DFT results

| Compound | Space group | System | Method | Result | experiment |
|---|---|---|---|---|---|
| rhombohedral perovskite potassium niobate | - | - | RPBE | formation enthalpy -2.4 eV/atom | KNbO3 (orthorhombic perovskite, Amm2): formation enthalpy = -1336 kJ/mol, or -2.769 eV/atom (powder, 298 K, oxide melt solution calorimetry with thermochemical cycle) |
| hexagonal beryllium | P6$_{3}$/mmc | under biaxial strain of +1.6% in the (0001) plane | DFT-PBEsol | lowest ω$_{opt}$(Γ) (< 0 if imaginary) 468.9 cm-1 | - |
| Bi$_{4}$SSe$_{5}$ | - | 2D form | HSE06@PBE | electron affinity 4.8 eV | - |
| hexagonal cesium manganese iodide | P6$_{3}$/mmc | under biaxial strain of +2% in the (0001) plane | DFT-PBE | magnetic moment 0.0 μB/atom | - |
| rhombohedral Zr$_{2}$Ta$_{3}$N$_{5}$ | R$\bar{3}$m | at 20 GPa | DFT-r2SCAN | lattice parameter a 3.105 Å; lattice parameter c 37.83 Å; mass density 12.55 g/cm³; mean nearest-neighbor separation 2.173 Å | - |
| orthorhombic B$_{5}$N$_{2}$P$_{3}$ | Imm2 | under biaxial strain of +2% in the (010) plane | GFN1-xTB (tight binding) | E$_{strained}$ − E$_{unstrained}$ 11.73 meV atom⁻¹; mean in-plane normal stress in the tension-positive convention 9.677 GPa | - |
| LiMgAs | F-43m | -0.75% uniaxial strain along [001] | SevenNet-l3i5 (machine-learned potential) | E$_{strained}$ − E$_{unstrained}$ 0.237 meV atom⁻¹; longitudinal stress in uniaxial tension (+) or compression (−) -0.504 GPa | - |
| Pd2GeSi | P21/m | - | PET-OMat-S (machine-learned potential) | Hill-averaged shear modulus G$_{H}$ 45.31 GPa; Young's modulus (Voigt–Reuss–Hill average) 122.0 GPa | - |
| monoclinic GeSi$_{3}$O$_{8}$ | C2 | under biaxial strain of -0.8% in the (001) plane | DFT (LDA) | lattice parameter a 6.893 Å; cell length b 6.883 Å; lattice parameter c 6.816 Å; mass density 2.926 g/cm³; mean nearest-neighbor separation 1.623 Å; shortest bond length from Si to its first coordination sphere 1.609 Å | - |
| TiAsCl | P3m1 | - | PBE+D3(BJ) | hole effective mass m$_{h}$* harmonically averaged over directions 1.665 m_e; Hill-averaged shear modulus G$_{H}$ 24.77 GPa; Young's modulus (Voigt–Reuss–Hill average) 60.62 GPa; elastic modulus C$_{11}$ 106.1 GPa; elastic modulus C$_{12}$ 24.69 GPa | - |
| tetragonal Ba$_{2}$HfS$_{4}$ | I4/mmm | under biaxial strain of -0.75% in the (100) plane | DFT-PBE | cell volume per atom 27 Å³ per atom | - |
| hexagonal Na$_{2}$AgNbO$_{4}$ | P$\bar{6}$m2 | - | MACE-MPA-0 (machine-learned potential) | formation enthalpy -1.6 eV/atom | - |